compound; space group; functional; computed direct band gap [eV]; experiment
wurtzite BP; P63mc; PBE0; 4.390; BP (F-43m): smallest direct gap 4.25 eV (film, photo- and electroreflectance)